Computed values

C1 Zr1 [P6/mmm, No. 191] | DFT-r2SCAN | lowest optical phonon at the zone centre (negative if imaginary): 127.3 cm⁻¹
As4 Ga3 In1 [P$\bar{4}$m2, No. 115] | DFT-PBEsol | volume: 24.0 Å³ per atom
Zr2SSe2Te [Cm], -1.5% uniaxial strain along [010] | GAM | density of states within about 0.2 eV of the Fermi level: 0.122 states/eV per atom
LiCdPTe4 [I-4], -0.8% uniaxial strain along [110] | PET-OMat-S (machine-learned potential) | volume: 35.3 Å³ per atom
Ta2RuAl3 [R-3m] | DFT-r2SCAN | density: 9.847 g/cm³ | mean distance to the nearest neighbour: 2.654 Å | lattice constant a: 5.112 Å | lattice constant c: 12.16 Å | mean distance from the Ta site to its 16 nearest neighbours: 3.002 Å
B1 InN, -1.6% biaxial strain in the (110) plane | DFT-PBEsol (remark: without LO-TO splitting) | highest zone-center phonon frequency: 330 cm⁻¹ [experimental value: InN (F-43m): highest zone-centre phonon 457 cm⁻¹ (film, Raman scattering)]
Cd1 Ga1 Zn2 [P4/mmm, No. 123] | DFT-PBEsol (remark: without LO-TO splitting) | highest zone-center phonon frequency: 219 cm⁻¹
In1 N1 Sc2 [P6$_{3}$/mmc, No. 194] | DFT (LDA) | density of states within about 0.2 eV of the Fermi level: 0.560 states/eV per atom
Fe1 Sb1 V1 [P6$_{3}$/mmc, No. 194], +3% uniaxial strain along [1-100], other dimensions held | DFT-r2SCAN (remark: doubtful: the cells may be in different spin or electronic states, so their differences needn't come from the stated change) | density of states within about 0.2 eV of the Fermi level: 0.777 states/eV per atom | spin polarisation near the Fermi level: 24.71 % | largest spin moment on one atom: 2.302 μB
Ni5 Ta1 [P$\bar{6}$2m, No. 189], -3% uniaxial strain along [0001] | DFT-PBEsol | volume: 11.3 Å³ per atom
TiNbMo2O6 [R3] | CHGNet 0.3.0 (machine-learned potential) (remark: doubtful: it relaxed to a cell whose proportions differ from the given one's by over 8%) | shear modulus (Hill average): 33.03 GPa | Young's modulus (Hill average): 92.15 GPa | elastic constant C11: 179.4 GPa | elastic constant C12: 127.3 GPa | elastic constant C13: 128.8 GPa | elastic constant C33: 185.8 GPa
Mg1 Ta1 Zn2 [Fm$\bar{3}$m, No. 225] | DFT-PBEsol | lowest optical phonon at the zone centre (negative if imaginary): 150.2 cm⁻¹ | electron-phonon coupling constant λ: 0.627 | electrons' mean free path at 300 K: 2.784 nm
F6 Fr2 In1 Na1 [Fm$\bar{3}$m, No. 225] | DFT-r2SCAN | lowest optical phonon at the zone centre (negative if imaginary): 60.85 cm⁻¹
As1 P7 Ta4 [P1, No. 1] | DFT-r2SCAN | volume: 16.2 Å³ per atom
Al1 Ta1 Zr1 [Cmme, No. 67] | DFT (LDA) (remark: doubtful: it includes the strain energy of another functional's geometry) | formation energy: -0.05 eV per atom
O2 Si1 [P$\bar{3}$m1, No. 164] | vdW-DF-cx | lowest optical phonon at the zone centre (negative if imaginary): 545.1 cm⁻¹
Cl6 Cs1 Mg1 Rh1 [P312, No. 149] | DFT-PBEsol | static dielectric constant: 5.6
Ba1 Ge2 Ru1 Zn1 [I$\bar{4}$m2, No. 119] | DFT-PBEsol | resistivity times mean free path, ρλ (in the basal plane): 12.69 10⁻¹⁶ Ω m² | resistivity times mean free path, ρλ (along c): 40.24 10⁻¹⁶ Ω m² | Poisson's ratio (Hill average): 0.293 | longitudinal speed of sound in a polycrystal: 3.776 km/s | transverse speed of sound in a polycrystal: 2.043 km/s | elastic Debye temperature: 246.5 K
Ba2 Ge1 O6 Zr1 [P4/mmm, No. 123] | rSCAN | theoretical band gap: 2.27 eV
As4 Be1 Mg1 Si2 [I$\bar{4}$, No. 82] | DFT-PBEsol | elastic constant C13: 54.37 GPa | elastic constant C33: 107.4 GPa | elastic constant C44: 49.79 GPa | Poisson's ratio (Hill average): 0.271 | longitudinal speed of sound in a polycrystal: 5.640 km/s | transverse speed of sound in a polycrystal: 3.159 km/s
Fe2PbO4 [Fd-3m] | DFT-r2SCAN (remark: not the ground state) | formation energy: -1.37 eV per atom
quartz-type GeO$_{2}$, +1.6% uniaxial strain along [1-100] | DFT-PBEsol | energy relative to the unstrained cell: 0.479 meV/atom | uniaxial stress, positive in tension: 0.702 GPa
Au1 Ta1 [P4/mmm, No. 123] | DFT-PBEsol | volume: 17.0 Å³ per atom
Ge2 Ta1 V2 W1 [P4mm, No. 99] | DFT-HSE06 | formation energy: -0.28 eV per atom